Computed values

- ilmenite CdSnO3 (R-3), +3% biaxial strain in the (10-10) plane, other dimensions held: PBEsol calculated band gap 0.75 eV [measured: unstrained CdSnO3 (ilmenite, R-3): band gap = 3.07 eV]
- GeSi11 (C2, no. 5): GW (G0W0 from PBE) calculated band gap 1.08 eV
- theophrastite (H2NiO2), biaxially strained by +1.5% in the (0001) plane: r²SCAN+rVV10 calculated band gap 2.53 eV [measured: unstrained H2NiO2 (P-3m1): band gap = 3.5 eV (powder, UV-Vis diffuse reflectance edge)]
- Bi2Te2Se, sheet: LDA (VWN) calculated band gap 0.79 eV
- SnSi3 (R3m, no. 160): revTPSS (remark: doubtful: the gap is so narrow that the bands may be crossed or inverted) calculated band gap 0.10 eV
- Zn3GeSSe2Te, atomically thin sheet: PBE+rVV10L calculated band gap 1.31 eV
- SnPtTe4 (P-3m1, no. 164): HSE06 calculated band gap 0.00 eV
- InGaAl2N4 (Pm): BLYP calculated band gap 1.51 eV
- TiCr3N4 (Pm-3m): r²SCAN (remark: not the ground state) calculated band gap 0.00 eV
- TiTa2W3 (P2/m, no. 10), biaxially strained by -1.2% in the (100) plane: r²SCAN calculated band gap 0.00 eV
- IrCo5 (Cmmm, no. 65), [100] axis strained uniaxially by -1%: PBEsol calculated band gap 0.00 eV
- Ca3ZnO4 (P-6m2, no. 187): PBEsol+D3(BJ) calculated band gap 2.06 eV